As measured, CdTe (F-43m) has a longitudinal speed of sound of 3.08 km/s, a transverse speed of sound of 1.7 km/s (zincblende, 300 K) and a Debye temperature of 158 K (sphalerite, best fit to thermal property data).
Task: estimate the AM05 result for zinc-blende CdTe in F-43m.
Answer: longitudinal speed of sound in a polycrystal 3.175 km/s, transverse speed of sound in a polycrystal 1.585 km/s and elastic Debye temperature 162.4 K

Q: What does GGA-PBEsol give for Zn substituting for In in Sc6CdIn in P-6m2 (1 in 6)?
A: The lattice constant a is 6.315 Å, the lattice constant c is 5.108 Å, the mean distance from the doped site to its 12 nearest neighbours is 3.096 Å and the change in volume per atom is -0.694 %.

Experiment gives bulk PbBr2 (Pnma) a band gap of 4.1 eV (8 K, two-photon excitation spectroscopy).
Q: What does HSE give for an ultrathin sheet of PbBr₂ in Cmce, #64 (number of layers: 4)?
A: The calculated smallest direct gap is 3.523 eV.

Q: What does GGA-PBEsol give for NbMo2 in Fmmm?
A: The volume is 16 Å³ per atom.